Computed values

| crystal | symmetry | system | method | remark | result | measured |
|---|---|---|---|---|---|---|
| ZrWC2 | Pmm2 | -2% uniaxial strain along [001] | DFT (r2SCAN) | - | density of states within about 0.2 eV of the Fermi level 0.675 states/eV per atom; mean Fermi velocity 3.138 10⁵ m/s; energy relative to the unstrained cell 6.136 meV/atom; uniaxial stress, positive in tension -8.216 GPa | - |
| zinc blende GaSb | F-43m | - | DFT (LDA) | without LO-TO splitting | highest zone-center phonon 227 cm-1 | highest zone-centre phonon 225.6 cm⁻¹ (zinc blende, Raman scattering) |
| Hf3S4Se2 | P3m1 | - | rev-vdW-DF2 | - | lattice constant a 3.653 Å; lattice constant c 17.83 Å; density 6.621 g/cm³; mean distance to the nearest neighbour 2.572 Å | - |
| osbornite (TiN) | - | (110)-plane biaxial strain: +1% | DFT-PBE | - | density of states within about 0.2 eV of the Fermi level 0.436 states/eV per atom; mean Fermi velocity 6.855 10⁵ m/s; energy relative to the unstrained cell 3.372 meV/atom; mean in-plane stress, positive in tension 5.585 GPa | - |
| SnSi3 | P-4m2 | (001) plane strained biaxially by +3%, remaining dimensions unchanged | GFN1-xTB (tight binding) | - | energy relative to the unstrained cell 20.89 meV/atom; mean in-plane stress, positive in tension 4.290 GPa | - |
| YInN2 | P21/m | - | DFT (r2SCAN) | - | shortest distance from N to its first shell of neighbours 2.302 Å; longest distance from N to its first shell of neighbours 2.473 Å | - |
| In3GaSe4 | P3m1 | +2% biaxial strain in the (10-10) plane | MACE-MPA-0+D3(BJ) (machine-learned potential) | - | volume 29.7 Å³/atom | - |
| Ga7Te10 | R32 | - | PET-MAD-S 1.6 (machine-learned potential) | - | volume 32.3 Å³/atom | volume 31.10 Å³/atom (diffraction) |
| marcasite-type RuSb2 | Pnnm | - | DFT-PBEsol | - | density 9.082 g/cm³; mean distance to the nearest neighbour 2.615 Å; lattice constant a 5.954 Å; lattice constant b 6.663 Å; lattice constant c 3.176 Å; mean distance from the Sb site to its 4 nearest neighbours 2.700 Å | density 9.18 g/cm³ (loellingite, 298 K), a = 5.951, b = 6.674, c = 3.179 Å (X-ray diffraction, on the paper's own axes) |
| AgGaSeTe | Cc | -1.2% biaxial strain in the (001) plane | DFT-PBEsol | - | longest distance from Se to its first shell of neighbours 2.595 Å; strain normal to the (001) plane 1.675 % | - |
| GaAlBi2 | P-4m2 | - | DFT-PBE | without LO-TO splitting | highest zone-center phonon 275 cm-1 | - |
| InGa5N6 | R3 | - | DFT-PBEsol | - | volume 12.0 Å³/atom | - |